Computed values

Mo$_{3}$Se$_{5}$Te$_{3}$V in Pm by rev-vdW-DF2 -> D(E) averaged from about 0.4 eV below to about 0.4 eV above E$_{F}$ 0.474 states/eV per atom
C$_{5}$HfNb$_{2}$Ti$_{2}$ in R3m, neutral antisite Nb on the Ti sublattice (site 2 of 2), 40-atom supercell, referenced to the pure elements by OFR2 (remark: doubtful: it includes the strain energy of another functional's geometry) -> E$_{f}$ 0.48 eV
CrTa$_{3}$W$_{4}$ in P4/mmm by GGA-PBEsol -> bulk elastic modulus 271 GPa
ordered SnS$_{1.2}$Se$_{0.8}$ in C2/m, nanosheet, 2L by r2SCAN+D3(BJ)-ATM -> electron affinity (EA) 5.17 eV
MoSTe$_{3}$W in Cm, Cr-for-W substitution, 1-in-4 replacement by HSE06 -> theoretical largest gap near E$_{F}$ 0.634 eV, theoretical highest occupied to lowest unoccupied eigenvalue gap 0.634 eV
N$_{5}$Nb$_{4}$ in I4/m, Na-for-Nb substitution, dopant: Na, 25% by r²SCAN -> D(E) averaged from about 0.4 eV below to about 0.4 eV above E$_{F}$ 0.162 states/eV per atom
Cu2HfSe2Te in P-1, I substituting for Se (next to 3 Cu and 1 Hf), 1 in 8 by r²SCAN -> theoretical largest gap near E$_{F}$ 0.398 eV, theoretical highest occupied to lowest unoccupied eigenvalue gap 0.000 eV
Mg5Sc3 in I4/mmm, (100) surface, 12.6 Å film by r²SCAN -> mean nearest-neighbour distance 3.053 Å, height difference between the highest and lowest nuclei in the film 10.52 Å, shortest interatomic contact 2.997 Å
n = 2 Ruddlesden–Popper O$_{7}$Sr$_{3}$Ti$_{2}$ by GGA-PBEsol -> lattice parameter a 3.890 Å, cell length c 20.25 Å [expt.: a = 3.903 Å]
ordered SnS$_{0.5}$Se$_{1.5}$ in Cm, nanosheet, 2L by r2SCAN+D3(BJ) -> theoretical E$_{g}$ (direct) 1.200 eV
CCo$_{3}$Zn in R$\bar{3}$m by r2SCAN+rVV10 -> D(E) averaged from about 0.4 eV below to about 0.4 eV above E$_{F}$ 0.730 states/eV per atom, spin polarisation near the Fermi level -59.75 %, maximum site-projected spin moment 1.504 Bohr magnetons
GeSi$_{7}$Sn$_{6}$ in Imm2, neutral Sn vacancy defect (site 2 of 6), 28-atom supercell, referenced to the pure elements by optB88-vdW (remark: doubtful: it includes the strain energy of another functional's geometry) -> E$_{f}$ 1.10 eV
Pb$_{4}$SeSnTe$_{4}$ in R$\bar{3}$m by HSE06 -> theoretical band gap 0.84 eV
Rh10GeAs4 in C2/m by GGA-PBEsol -> D(E) averaged from about 0.4 eV below to about 0.4 eV above E$_{F}$ 0.451 states/eV per atom
ScPtSn in P63mc, (11-20) surface, 9.0 Å film by rev-vdW-DF2 -> E$_{vac}$ − E$_{F}$ 4.52 eV
Ti$_{4}$W in P2$_{1}$/m, (010) face, t$_{film}$ = 4.6 Å by r²SCAN -> mean nearest-neighbour distance 2.561 Å, height difference between the highest and lowest nuclei in the film 2.708 Å, shortest interatomic contact 2.535 Å